When ZnAl2O4 spinel (Fd-3m) is calculated with r2SCAN0, the single-crystal elastic constant C33 is 324 GPa, the single-crystal elastic constant C44 is 158 GPa and the single-crystal elastic constant C66 is 158 GPa. In the lab, it shows a C44 of 139 GPa (spinel, single crystal, 298 K, Brillouin scattering).
When rock-salt SnTe (Fm-3m, cubic) is calculated with vdW-DF3-opt2, the cell volume per atom is 32.1 Å³ per atom. Experiment gives it a volume of 31.11 Å³/atom (diffraction).